DFT results

LuAlO3 (I4/mcm)
functional: PBE
crystal density: 8.386 g/cc
mean nearest-neighbor separation: 1.949 Å
cell parameter a: 5.194 Å
cell parameter along the c axis: 7.339 Å
average Lu-site bond length (4 nearest neighbors): 2.269 Å
measured: LuAlO3 (perovskite, Pnma): density = 8.3 g/cm³ (single crystal, Ce-activated)

rutile-type VF2, +1% biaxial strain in the (001) plane
functional: HSE03
calculated Eg: 2.7 eV

K2IBr (P4/mmm, No. 123)
functional: LDA
CBM effective mass: 0.31 m0

Cu2O (Pn-3m, No. 224), +1.2% biaxial strain in the (111) plane
functional: rigid-ion Morse (force field)
strain-induced change in total energy: 1.219 meV/atom
direction-averaged in-plane stress σip (positive for tension): 1.316 GPa

SnZnO2 (Pm), at 1.5 GPa
functional: HSE06
calculated Eg: 0.9 eV

Cd4S3Se (Pm, No. 6)
functional: r2SCAN
crystal density: 4.932 g/cc
mean nearest-neighbor separation: 2.559 Å
cell parameter a: 6.851 Å
b: 4.210 Å
cell parameter along the c axis: 7.294 Å
angle β between the conventional lattice vectors a and c: 90.03 °

CdNa2Se2 (Ibam, No. 72)
functional: PBEsol
remark: doubtful
ε∞ (isotropic average): 5.424
directionally averaged long-wavelength refractive index: 2.329

NbTaZrPtS8 (P2/m, No. 10)
functional: LDA
N(E) within ~0.4 eV of EF: 0.427 states/eV per atom

Sn4Pd (Ccce, No. 68), -1.5% uniaxial strain along [001]
functional: PBE
mean atomic volume: 26 Å^3/atom
measured: unstrained Sn4Pd (Ccce): volume = 23.55 Å³/atom (diffraction)

C15 Pt2Ca (Fd-3m, No. 227)
functional: CHGNet 0.3.0 (machine-learned potential)
lowest Γ-point phonon frequency excluding acoustic modes (imaginary reported as negative): 38.58 1/cm

C (Fd-3m)
functional: rSCAN
mean atomic volume: 6 Å^3/atom
measured: volume = 5.67 Å³/atom (diffraction)

NbRu2Al (P4/mmm), +2.25% shear strain between [110] and [001]
functional: LDA
mean nearest-neighbor separation: 2.599 Å
shortest Al–X distance (X in the first shell): 2.588 Å
longest Al bond length in the first coordination shell: 2.642 Å

Al2CuRu (P4/mmm, No. 123)
functional: SevenNet-0 (machine-learned potential)
formation enthalpy: -0.6 eV/atom

CaF2-type NiSi2, at 4 GPa
functional: PBE
N(E) within ~0.2 eV of EF: 0.296 states/eV per atom
average electron speed at the Fermi level: 6.691 10⁵ m/s

2H-CuAlO2 (P6_3/mmc, No. 194)
functional: vdW-DF
mean atomic volume: 11 Å^3/atom
measured: volume = 9.99 Å³/atom (diffraction)

Ni6Fe4DyTm (Pmmm, No. 47)
functional: PBE
mean atomic volume: 14 Å^3/atom